Simulation summary

FeAsO4 [P-1] by a learned potential, on a structure that the potential relaxed and DFT didn't => equilibrium volume V0 from ML force field relaxation only (no DFT relaxation) 13.08 Å3/atom, ΔEf with both energy and relaxation from an ML potential instead of DFT -1.575 eV/atom, energy relative to competing phases from a machine-learning potential, on a geometry optimized with the potential but not with DFT 8 meV atom⁻¹; vs observed: FeAsO4 (P21/c): volume 12.36 Å³/atom (diffraction), formation enthalpy -899 kJ/mol (298.15 K, calorimetry)
Cu3CdZnIn [P63mc] by r²SCAN => calculated VBM–CBM gap 0.00 eV
Na4SnO3 [Cc], element: Na, temperature: 600, vacancies: 2 by PET-MAD, by classical dynamics => Ea for Na diffusion (2% Na-site vacancies, uMLIP-MD) 0.14 eV
V4CuGe2As [I4/mcm] by r²SCAN => mass density 7.25 g/cm^3, cohesive energy Ec 4.48 eV/atom, electronic DOS g(EF) 0.439 per eV per atom
Y2RuPd(110) surface [Fm-3m] by r²SCAN+rVV10 => E_surf 1.63 J/m²
marcasite-type OsP2 [Pnnm] by r²SCAN, harmonic => softest optical mode frequency at the Γ point (r2SCAN, negative for an unstable mode) 157 cm⁻¹, r2SCAN wavenumber of the highest optical mode at Γ excluding the non-analytical term 538 cm⁻¹, lowest cell-doubling phonon frequency (r2SCAN, negative if imaginary) 101 cm⁻¹, r2SCAN most negative phonon frequency (0 if no imaginary modes) 0 cm⁻¹, highest frequency in the r²SCAN phonon dispersion 538 cm⁻¹, r²SCAN mean phonon frequency 304 cm⁻¹
(Zn, Ag)-codoped CuI (10^16.8 and 10^18.4 cm⁻³, respectively) grown at 275 °C with anion share 0.7 under a hydrogen partial pressure of 10^−3 bar and post-annealed at 200 °C by VASP (PBEsol with hybrid band edges) (remark: hydrogen from H2 or its compound with the anion, whichever gives it the lower chemical potential) => log₁₀ of the hole density in cm⁻³ 18.83, log₁₀ of the charge carried by compensating defects in e per cm³ 17.45
Ta3Nb2Sn2Te2 [Cm] by GGA-PBE => magnetic moment 0.00 μ_B/atom
RaPd3 [P-62m] by r²SCAN => formation energy from the elements -0.33 eV/atom
Li4ZnBeO4 [I-42m] by DD-r²SCANH with spin-orbit coupling => calculated VBM–CBM gap 7.66 eV
SiO2 chabazite framework at a temperature of 385 K and a pressure of 1.5 bar by PBE-D3(BJ) => energy relative to the quartz analog 14.2 kJ/mol per T
ZnBeS2 [I-42d] by r²SCAN+rVV10 => calculated VBM–CBM gap 3.48 eV
GeSiS3 [P21/c], P on S's site by the study of a defect (r²SCAN+rVV10, against HSE06's band edges, with one trapped carrier's self-interaction removed) => defect formation energy at mid-gap under the most favorable growth conditions 0.89 eV
BaMg2Ge2 [I4/mmm] by r²SCAN => formation energy from the elements -0.56 eV/atom
Ru: the Ru(0001) surface with 1 N, 1 O, 1 Ru and 1 H added, structure 444357 by our DFT code (PBEsol) => relative energy (starting structure = 0) -0.01 eV
MgNi2Ga(111) surface [Fm-3m], spin-unpolarized by r²SCAN => E_surf 1.58 J/m²
TiPd [P4/mmm], (001) surface by r²SCAN+rVV10 => E_surf 2.31 J/m²
Ti2BBr2 [R-3m] by rev-vdW-DF2 => sliding energy barrier 1.08 meV Å⁻², sliding energy barrier (higher value if there are two interlayer gaps) 1.08 meV Å⁻²
Al2O3: α-Al2O3 with 3 H added, in charge state +1, structure ff8e1e by our DFT code (PBEsol) => relative energy (starting structure = 0) 1.59 eV
1.5% tensile-strained Cl/Si4/H film with a sheet electron concentration of 16×10¹² cm⁻² by VASP (PBE, rigid bands) => electric-field-induced band gap shift 16 meV, capacitance-equivalent thickness (CET) 1.62 nm
NdNi2Ge2(103) surface [I4/mmm] by r²SCAN (remark: on (103), nearest to Ni) => CH4 dissociated-state energy with the fragments next to each other (r2SCAN meta-GGA) 1.11 eV
ThRh2B2C [I4/mmm] by r²SCAN => magnetic moment 0.00 μ_B/atom
HO-Si(O)-Si-SH dimer structure at ε = +0.5% by GGA-PBE => destabilisation due to strain and steric congestion 0.66 eV per dimer, ionization energy 5.05 eV
Σ7(21-30) grain boundary of zirconium doped with two rhenium atoms by VASP (PBEsol) => separation work 3.41 J/m², energy of segregation -1.59 eV per solute
Sc2CO [R-3m] by r²SCAN => mass density 4.09 g/cm^3, cohesive energy Ec 6.75 eV/atom, electronic DOS g(EF) 0.02 per eV per atom
NiTiNbSe6 [P3m1] by r²SCAN+rVV10 => formation energy from the elements -0.86 eV/atom
GaSb, doped with 10^18.93 cm⁻³ Cd, grown at 700 °C with anion share 0.5 by VASP (PBEsol with hybrid band edges) => log₁₀ of the hole density in cm⁻³ 18.98, acceptor level measured from the valence-band edge 0.0118 eV, solid solubility as log10(atoms/cm³) 19.82, supersaturation of the dopant -0.363 eV
Ca–P in 30 nm of Ga18In18N36 by VASP (PBE+U) => transition level referenced to the VBM 0.7681 eV, e⁻ capture barrier 0.136 eV, log10 of the Shockley–Read–Hall lifetime -8.22 s, internal QE at a drive current density of 1000 A/cm² 27.7 %
ThO(TeO3) [P21/c] by r²SCAN+D4 => magnetic moment 0.00 μ_B/atom
Sr2Pt2In [C2/c] by r²SCAN => magnetic moment 0.00 μ_B/atom
NiAs-type titanium monoselenide(11-20) surface by GGA-PBE => E_surf 0.92 J/m²
hexagonal nickel(II) selenide [P63/mmc] by r²SCAN => calculated minimum vertical gap between the valence and conduction bands 0.55 eV